DFT results

r2SCAN meta-GGA gives CuAl2-type NiTa2 (+1% equibiaxial strain in (100)) an average volume per atom of 16 Å³ per atom. In experiments on unstrained NiTa2 (I4/mcm), the volume is 15.55 Å³/atom (diffraction).
MACE-MPA-0 (machine-learned potential) gives Al3CuTi2 in R-3m an average volume per atom of 15 Å³ per atom.
r2SCAN+rVV10 predicts that SnAgScS3 in Cmc21 has an orientationally averaged effective hole mass (harmonic average) of 0.692 mₑ.
AM05 predicts that RuZrSe in F-43m has an electronic DOS in a window of about ±0.2 eV centered on the Fermi energy of 0.120 states/eV per atom.
DFT-LDA predicts that InPt2TiCa in I-4m2 has a calculated electronic band gap of 0.0 eV.
HSE06 hybrid DFT predicts that Mo3Nb in Fm-3m has an electronic DOS in a window of about ±0.2 eV centered on the Fermi energy of 0.418 states/eV per atom, a mean magnitude of the group velocity on the Fermi surface of 8.572 10⁵ m/s, a G_H of 114.9 GPa, a VRH Young's modulus of 301.0 GPa, an elastic stiffness coefficient c11 of 490.5 GPa and an elastic stiffness coefficient c12 of 151.4 GPa.
optB88-vdW predicts that ordered Cd0.75Zn0.25S0.5Te0.5 in Pmm2 has a calculated electronic band gap of 0.4 eV.
r2SCAN+SOC gives In2SrI4 in C2/m an average volume per atom of 44 Å³ per atom.